## double perovskite Ba₂CoWO₆
PBE+U results
average volume per atom: 13.8 Å³/atom
observed: volume = 13.33 Å³/atom (diffraction)